Simulation summary

Sc3SiS2 in Immm, +1% biaxial strain in the (001) plane, other dimensions held by HSE06 → theoretical band gap 0.00 eV
ZrTiN₂H₂ in P4mm by HSE06 → theoretical band gap 0.00 eV
Y₂TiMoCSi₂ in Cm, Cm chemical order, 33% hetero-pairs by r2SCAN → density of states N(E) averaged over approximately EF ± 0.4 eV 0.452 states/eV per atom, near-EF spin polarization -3.55 %, highest spin magnetic moment among all atomic sites 0.632 μ_B, energy per atom referenced to the Cm-ordered phase with 100% unlike pairs 0.399 meV per atom
HfO₂ in Fm-3m, in the AmO₂ lattice by PBEsol (remark: without LO-TO splitting) → maximum zone-center phonon frequency (no LO-TO splitting) 449 cm^-1; vs measured: unstrained HfO2 (P21/c): highest zone-centre phonon = 773 cm⁻¹ (Raman scattering)